We ran r²SCAN on Ti2V2Si3Pd (Pm) (under uniaxial strain of -1% in the [001] direction) and found that its maximum first-shell bond length around palladium is 2.949 Å and its mean strain normal to the load axis is 0.337 %.
When Cd2B2O5 (P-1) (+0.5% (010) biaxial strain) is calculated with PBE, the volume per atom is 12.3 A^3/atom. In experiments on unstrained Cd2B2O5 (P-1), the volume is 11.68 Å³/atom (293 K, diffraction).
When EuIn2Al2 (Imm2) is calculated with LAK (remark: doubtful), the average DOS within approximately ±0.2 eV of the Fermi level is 0.284 states/eV per atom and the spin polarization P close to the Fermi level is 23.38 %.
We ran SevenNet-0 (machine-learned potential) on RuCoNiAl6 (P3m1) and found that its K0 is 123 GPa.
When Ba2HfCrO6 (P4/mmm) is calculated with SevenNet-l3i5 (machine-learned potential), the volume per atom is 13.9 A^3/atom.
We ran rev-vdW-DF2 on an ultrathin sheet of NbW2S5Se and found that its average DOS within approximately ±0.2 eV of the Fermi level is 0.344 states/eV per atom.
We ran r²SCAN on CdHgSSe (P3m1) (P = 4 GPa) and found that its unit-cell parameter a is 4.183 Å, its unit-cell parameter c is 6.830 Å, its calculated density is 6.804 g/cm3, its ⟨dNN⟩ is 2.532 Å and its average nearest-neighbor distance at the 4-coordinate Hg site is 2.560 Å.
When YLuO3 (R3c) (under uniaxial strain of -1.5% in the [11-20] direction) is calculated with PBEsol, the volume per atom is 13.8 A^3/atom.
When VTaTiC3 (P3m1) is calculated with r²SCAN, the average DOS within approximately ±0.2 eV of the Fermi level is 0.309 states/eV per atom.
When VTaC2 (P4/mmm) is calculated with LDA, the average DOS within approximately ±0.2 eV of the Fermi level is 0.517 states/eV per atom and the average Fermi velocity is 5.090 10⁵ m/s.
When LiAgF2 (Cm) (-1.6% uniaxial strain along [100]) is calculated with PBEsol, the E_strain is 0.517 meV/atom and the σ (uniaxial, tension positive) is -0.818 GPa.
We ran GW (G0W0 from LDA) on KI (Fm-3m) (-0.5% uniaxial strain along [110]) and found that its computed bandgap energy is 6.04 eV. Experimentally, unstrained KI (rocksalt, Fm-3m) has a band gap of 6.0 eV.
We ran SCAN on Ni2Sn (P6_3/mmc) (P = 10 GPa) and found that its computed bandgap energy is 0.00 eV.
We ran rev-vdW-DF2 on TaWSe3Te (P3m1) (under uniaxial strain of +1% in the [1-100] direction) and found that its mean strain normal to the load axis is -0.221 %.
When sinoite (Si2N2O) (under uniaxial strain of -0.5% in the [001] direction) is calculated with PET-OMAD-S+D3(BJ) (machine-learned potential), the volume per atom is 11.7 A^3/atom. Experiment gives unstrained Si2N2O (Cmc21) a volume of 11.70 Å³/atom (diffraction).
We ran PBE on Zr2Nb4C3N3 (P3m1) (+2.4% (10-10) biaxial strain) and found that its average DOS within approximately ±0.4 eV of the Fermi level is 0.326 states/eV per atom, its E_strain is 22.27 meV/atom and its half-trace of the in-plane stress tensor (compression negative) is 12.77 GPa.
We ran GFN1-xTB (tight binding) on GeSi2N4 (P2_1/m) (-1.5% (001) biaxial strain) and found that its reciprocal of the direction-averaged inverse hole effective mass is 2.163 m₀, its E_strain is 5.083 meV/atom and its half-trace of the in-plane stress tensor (compression negative) is -4.668 GPa.
We ran PBEsol on MgCoNi2C (P4/mmm) and found that its ΔEf is -0.14 eV per atom.
We ran PET-OMat-S (machine-learned potential) on CoNi4Si10 (R-3m) (under biaxial strain of +2.4% in the (0001) plane, other dimensions fixed) and found that its E_strain is 14.92 meV/atom and its half-trace of the in-plane stress tensor (compression negative) is 7.364 GPa.
When GeSnSSe (R3m) is calculated with SevenNet-l3i5 (machine-learned potential), the lowest optical phonon frequency at Γ (imaginary shown as negative) is 57.62 cm-1.
When LiMnVF6 (P4_2nm) (-0.75% (110) biaxial strain) is calculated with r²SCAN, the lattice strain perpendicular to the (110) planes is 0.498 %.
When cubic K2SiF6 (Fm-3m) is calculated with SevenNet-0 (machine-learned potential), the volume per atom is 15.7 A^3/atom. Measurements on K2SiF6 (Fm-3m) find a volume of 14.95 Å³/atom (298 K, diffraction).
We ran MACE-MPA-0 (machine-learned potential) on NiZnO2 (P-4m2) (remark: not the ground state; doubtful: it relaxed to a cell whose proportions differ from the given one's by over 8%) and found that its Voigt–Reuss–Hill shear modulus is 33.82 GPa, its modulus of elasticity (Hill average) is 93.56 GPa and its maximum zone-centre phonon frequency ω_max of the modelled cell is 463.9 cm-1.
We ran r²SCAN on 2H-CuGaO2 (P63/mmc) and found that its volume per atom is 11.0 A^3/atom. Measurements on CuGaO2 (R-3m) find a volume of 11.32 Å³/atom (diffraction).